DFT results

formula & space group & case & functional & remark & result & expt. \\
\hline
MgZn4Se2Te3 & I-4m2 & +1.2% uniaxial strain along [001] & HSE06 & - & average strain perpendicular to the loading direction -0.424 % & - \\
Cu$_{3}$Rh$_{2}$ & I4/mmm, tetragonal & at 4 GPa & optB88-vdW & - & calculated bandgap energy 0.00 eV & - \\
NbPdSi & Pnma & - & PET-OMAD-S (machine-learned potential) & - & average volume per atom 14.8 A^3/atom & - \\
AlCd$_{2}$PN$_{4}$ & Pmn2$_{1}$, orthorhombic & - & MGGAC & - & calculated minimum direct energy gap 1.679 eV & - \\
HfCo2B2 & I4/mmm & - & r2SCAN+rVV10 & - & E$_{form}$ -0.66 eV/atom & - \\
Zn$_{2}$SnPbTe$_{4}$ & I-4, tetragonal & - & r2SCAN & - & E$_{form}$ -0.30 eV/atom & - \\
Ta$_{4}$Nb & I4/mmm, tetragonal & - & HSE06 & - & electronic density of states near the Fermi level (within about 0.2 eV) 1.140 states/eV per atom & - \\
calcite-type MgCO$_{3}$ & - & at 10 GPa & PBEsol & - & elastic tensor component C$_{33}$ 198.9 GPa; elastic tensor component C$_{44}$ 74.20 GPa; Poisson's ratio (Hill) 0.282; longitudinal sound velocity v$_{l}$ (polycrystalline) 9.094 km/s; transverse wave speed c$_{T}$ in a polycrystalline solid 5.013 km/s; Debye temperature from elastic constants 811.8 K & MgCO3 (R-3c) at ambient pressure: C33 157 GPa (Brillouin scattering), Debye temperature 746.8 K (single crystal, 298 K, from elastic constants, Hill average from single-crystal elastic constants, ultrasonic pulse); MgCO3 (magnesite, R-3c) at ambient pressure: C44 54.8 GPa (298 K), Poisson's ratio 0.247, longitudinal speed of sound 8.2 km/s, transverse speed of sound 4.75 km/s \\
AlZnLiSc & F-43m, cubic & - & HSE06 & without LO-TO splitting & highest Γ-point phonon frequency 406 cm-1 & - \\
MoV$_{2}$Si$_{2}$ & P4/mbm, tetragonal & - & PBEsol & without LO-TO splitting & highest Γ-point phonon frequency 490 cm-1 & - \\
tetragonal As1 Br2 Cl4 Cs2 Na1 & I4/mmm, no. 139 & - & PET-MAD-S 1.6 (machine-learned potential) & - & average volume per atom 30.8 A^3/atom & - \\
InAlCd$_{4}$Sr$_{2}$Si$_{2}$ & C2, monoclinic & at 1 GPa & PET-OMAD-S (machine-learned potential) & - & lowest zone-center optical phonon frequency (negative if imaginary) 50.80 cm-1 & - \\
RuCu7 & Fm-3m & - & PET-OMat-S (machine-learned potential) & - & lowest zone-center optical phonon frequency (negative if imaginary) 97.31 cm-1 & - \\
LaCeTiAlO6 & R3 & - & MACE-MPA-0 (machine-learned potential) & doubtful: the cell is unstable against strain in DFT & incompressibility 178 GPa & - \\
Zn$_{2}$ScGe & P4/mmm, tetragonal & - & HSE06 & - & E$_{form}$ -0.45 eV/atom & - \\
Eu3CaMg2 & P4/mmm & - & PBEsol & - & total magnetic moment per atom 3.68 μ_B/atom & - \\